compound, symmetry, system, theory, remark, result, experiment
AlB2-type MgB2, No. 191, -, RPA@r²SCAN, -, heat of formation -0.18 eV/atom, formation enthalpy = -51.5 kJ/mol (calorimetry)
ScTiAu4Al2, No. 123, -, vdW-DF3-opt2, -, V/N 17.0 Å³ per atom, -
Sr4Sb2O, No. 107, -, DFT (r2SCAN), -, lowest optical phonon frequency at Γ (imaginary shown as negative) 59.35 cm-1, -
Au2ScBO4, No. 82, -, DFT (r2SCAN), -, heat of formation -1.65 eV/atom, -
Y2Fe2CSi2, No. 12, under 1.5 GPa, DFT-PBEsol, without LO-TO splitting, highest phonon wavenumber at q = 0 (without LO–TO splitting) 885 cm-1, -
Ba2SrH3O3Br3, No. 146, uniaxial strain ε = +2% along [11-20], optB88-vdW, -, strain energy 0.959 meV atom⁻¹; applied uniaxial stress (σ > 0 for tension) 0.727 GPa, -
Cu2CdSnTe4, I-42m, +1.5% uniaxial strain along [100], DFT-PBEsol, -, lowest optical phonon frequency at Γ (imaginary shown as negative) 41.61 cm-1, -
TlPbBr3, No. 161, -, DFT (LDA), -, orientationally averaged effective hole mass (harmonic average) 0.442 mₑ, -
RuSn2, No. 140, -, DFT (r2SCAN), -, density of electronic states g(E) within roughly 0.4 eV on either side of the Fermi level 0.598 states/eV per atom; maximum phonon frequency at Γ (simulation cell) 229.2 cm-1, -
ZrTi2Pt3Si3, No. 156, +2% biaxial strain parallel to (0001), DFT (r2SCAN), -, strain energy 13.48 meV atom⁻¹; ⟨σ_∥⟩ (tension positive) 6.008 GPa, -
Ti2Ni2Si, No. 71, -, rev-vdW-DF2, doubtful: it includes the strain energy of another functional's geometry, heat of formation -0.57 eV/atom, -
CuTeF6, No. 225, -, hybrid DFT (HSE06), doubtful: it includes the strain energy of another functional's geometry, heat of formation -1.80 eV/atom, -
Cd2Mg5Te7, No. 160, -, AM05, -, theoretical smallest direct gap 1.633 eV, -
Hf2Cr3Mn, R-3m, -, LDA (VWN), -, density of electronic states g(E) within roughly 0.2 eV on either side of the Fermi level 0.728 states/eV per atom, -
Mg4Bi2AsPO12, No. 38, under 1.5 GPa, hybrid DFT (HSE06), -, theoretical smallest direct gap 4.980 eV, -
ZrMoZn4, No. 216, "biaxially strained by +1% in the (111) plane, cell otherwise fixed", DFT (r2SCAN), -, density of electronic states g(E) within roughly 0.2 eV on either side of the Fermi level 0.425 states/eV per atom; strain energy 3.226 meV atom⁻¹; ⟨σ_∥⟩ (tension positive) 3.323 GPa, -